r2SCAN+U gives Cs2MnPdCl6 (P4/mmm) a calculated E_gap of 0.0 eV.
r2SCAN+rVV10 gives Cu5Ti2I13 (P1) a volume of 31 Å3/atom.
r2SCAN predicts that RbLi2NbS4 (I-42m) has a crystal density of 2.68 g cm⁻³, an energy relative to the most stable decomposition products of 38 meV per atom and a cohesive energy per atom of 4.13 eV atom⁻¹.
r2SCAN+U gives LaNi2O6 (P-31m) a maximum local moment m_max of 0.16 μ_B, a saturation magnetic polarisation J_s of 0.11 T, a magnitude of the spin polarisation of the Fermi-level density of states of 100 % and an E(lowest non-FM order) − E(FM) of 11 meV per magnetic atom.
r2SCANh gives Zn2MnCr3O8 (P2/c) a volume of 10 Å3/atom.
PBEsol+DMFT at 600 K with a fixed double counting gives Mn2ZrSn (Fm-3m) (double counting: fixed, kelvin: 600) a percentage of magnetic-ion-derived states at the poorer edge of the DMFT gap E_g, reported as 0 if E_g is zero or set by a wide band of 0.0 %.
PBE predicts that TbP (Fm-3m) has a volume of 23 Å3/atom. In the lab, it shows a volume of 23.00 Å³/atom (diffraction).
r2SCAN+U predicts that Ag3NiF6 (P21/c) has a maximum local moment m_max of 1.74 μ_B, a saturation magnetic polarisation J_s of 0.00 T and an E(lowest non-FM order) − E(FM) of -29 meV per magnetic atom.
r2SCAN+U gives ferric fluoride (P4332) a crystal density of 3.13 g cm⁻³ and an energy relative to the most stable decomposition products of 90 meV per atom. Experiment gives FeF3 (hexagonal) a density of 3.52 g/cm³.
r2SCAN gives Sr2FeRuO6 (P4/mmm) a volume of 12 Å3/atom.
r2SCAN predicts that CsAu4Ge (Cmcm) (spin polarisation off) has a crystal density of 11.47 g cm⁻³, a cohesive energy per atom of 3.15 eV atom⁻¹ and a N(E_F) of 0.37 per eV per atom.
r2SCAN gives Ba3WB2O9 (Cm) a formation energy per atom of -2.9 eV atom⁻¹.
r2SCAN gives SrCu3O4 (Cmmm) a maximum local moment m_max of 0.57 μ_B and a saturation magnetic polarisation J_s of 0.00 T.
DD-r2SCANH with spin-orbit coupling predicts that BaSr(CO3)2 (R-3c) has an E_g^dir − E_g (DD-r2SCANH) of 0.00 eV.
PBEsol gives V2As (Pmmn) a formation energy per atom of -0.5 eV atom⁻¹.
r2SCAN predicts that SrRu2As2 (I4/mmm) has a crystal density of 7.34 g cm⁻³, an energy relative to the most stable decomposition products of -117 meV per atom, a cohesive energy per atom of 4.79 eV atom⁻¹ and a N(E_F) of 0.33 per eV per atom.